monoclinic Al$_3$GaIn$_2$N$_6$ in Cm
functional: TPSS
calculated lowest direct band-gap energy E$_{dir}$: 1.664 eV

monoclinic InN$_2$OTa in C2/m, pressurized to 12 GPa
functional: HSE06@PBE
calculated lowest direct band-gap energy E$_{dir}$: 1.934 eV

MgZn2O3 in Cmc21
functional: LDA
calculated lowest direct band-gap energy E$_{dir}$: 1.304 eV
observed: MgZn2O3 (alloy, P63mc): band gap 3.99 eV (film, optical transmission)

trigonal Ga$_6$In$_2$S$_3$Se$_5$ in P3m1, ε_[11$\bar{2}$0] = +1.6%, uniaxial
functional: r2SCAN+D3(BJ)
calculated lowest direct band-gap energy E$_{dir}$: 1.065 eV